Compound; Space group; System; Theory; Remark; Result; lab value
Nb2O5; P2/m; -; DFT (PBEsol); -; theoretical minimum direct band gap 2.476 eV; Nb2O5 (orthorhombic, Pbam): band gap 3.5 eV
ordered Hf0.75Zr0.25S0.25Se1.75; -; sheet; MACE-MPA-0 (machine-learned potential); -; formation energy -1.38 eV atom⁻¹; -
layered perovskite Sr2RuO4; -; -; PET-OMat-S (machine-learned potential); -; cell volume per atom 14.0 A^3/atom; volume 13.56 Å³/atom (diffraction)
CoPt3Ge2Si2; Pm, #6; -; MACE-MPA-0 (machine-learned potential); -; cell volume per atom 15.1 A^3/atom; -
Ti2SeS; Pmc21; -; DFT-LDA; -; theoretical bandgap energy 0.00 eV; -
InGa2P3; R3, #146; 4.5 GPa; GFN1-xTB (tight binding); -; cell volume per atom 22.2 A^3/atom; -
rock-salt InSb; Fm-3m, #225; -; DFT (PBEsol); -; "electronic DOS in a window of about ±0.2 eV centered on the Fermi energy 0.621 states/eV per atom; mean magnitude of the group velocity on the Fermi surface 9.965 10⁵ m/s; Voigt–Reuss–Hill shear modulus 16.20 GPa; VRH-averaged elastic modulus E 44.37 GPa; elastic constant C11 121.8 GPa; elastic constant C12 24.43 GPa"; "InSb (F-43m): shear modulus 22.1 GPa (isotropic average of measured elastic constants); InSb (zincblende, F-43m): Young's modulus 61.9 GPa (isotropic polycrystal average)"
FePdNiPt; P4/mmm, #123; -; DFT (PBEsol); -; "electronic DOS in a window of about ±0.2 eV centered on the Fermi energy 0.942 states/eV per atom; electron spin polarization in an energy window around E_F -58.94 %; largest atomic spin magnetic moment 3.087 μ_B"; -
Ba4ZrSnO8; C2/m, #12; -; SevenNet-0 (machine-learned potential); -; softest optical mode frequency at q = 0 (negative if unstable) 68.54 cm⁻¹; -
TiCuBi; P63/mmc, #194; -; DFT (PBEsol); -; "electronic DOS in a window of about ±0.2 eV centered on the Fermi energy 0.956 states/eV per atom; electron spin polarization in an energy window around E_F 5.67 %; largest atomic spin magnetic moment 0.599 μ_B"; -
spinel NiIn2S4; -; -2.25% axial strain in the [111] direction; SevenNet-0 (machine-learned potential); -; cell volume per atom 21.0 A^3/atom; -
ordered ZnSe0.4Te0.6; R3m, #160; +1% (10-10) biaxial strain; DFT (PBE); -; "c lattice constant 52.48 angstrom; density ρ 5.248 g/cm^3; average nearest-neighbor distance 2.577 angstrom; minimum first-shell distance around Te 2.640 angstrom; d_max from Te to its first coordination shell 2.691 angstrom; ε_zz (z normal to the (10-10) plane) -0.745 %"; -
MoSTe; R3m, #160; -1.2% (0001) biaxial strain; GW (G₀W₀@PBEsol); -; theoretical bandgap energy 0.70 eV; -
ordered W0.6Mo0.4N; Cm, #8; -0.5% (100) biaxial strain; WC; -; electronic DOS in a window of about ±0.2 eV centered on the Fermi energy 0.513 states/eV per atom; -
GaMn; Pm-3m, #221; -; SCAN; not the ground state; largest atomic spin magnetic moment 3.338 μ_B; -
BiSb; P21/m, #11; -; r²SCAN+rVV10; doubtful: it includes the strain energy of another functional's geometry; formation energy 0.01 eV atom⁻¹; -
Ca2TiSnO6; P4/mmm, #123; -; MACE-MPA-0 (machine-learned potential); -; softest optical mode frequency at q = 0 (negative if unstable) -217.0 cm⁻¹; -
CdZn2S3; P3m1, #156; -2.4% axial strain in the [1-100] direction; r2SCAN meta-GGA; -; "a-axis lattice constant 3.848 angstrom; c lattice constant 19.50 angstrom; density ρ 4.429 g/cm^3; average nearest-neighbor distance 2.355 angstrom; minimum first-shell distance around S 2.317 angstrom; d_max from S to its first coordination shell 2.527 angstrom"; -
Al4Se3S; P3m1; +1.5% biaxial strain in the (0001) plane; PBE+D3(BJ); -; cell volume per atom 24.2 A^3/atom; -
Co11Pd3; P3m1, #156; +2.4% (0001) biaxial strain, out-of-plane dimension fixed; EAM (force field); -; "energy difference ΔE with respect to the unstrained lattice 16.64 meV/atom; mean in-plane stress σ_∥ (positive = tensile) 8.766 GPa"; -
ZrTiSb2Br2; -; sheet; DFT-LDA; doubtful; electronic DOS in a window of about ±0.2 eV centered on the Fermi energy 0.644 states/eV per atom; -
W3MoS8; Imm2; +1% biaxial strain in the (010) plane; PBE+D3(BJ); doubtful; conduction-band effective mass 0.57 m₀; -
ordered AlSb0.25P0.75; P-43m, #215; -1% axial strain in the [001] direction; GFN1-xTB (tight binding); -; cell volume per atom 22.0 A^3/atom; -
Co2NiCu2Al5; P4mm, #99; -0.75% (001) biaxial strain; SevenNet-l3i5 (machine-learned potential); -; "energy difference ΔE with respect to the unstrained lattice 0.433 meV/atom; mean in-plane stress σ_∥ (positive = tensile) -0.748 GPa"; -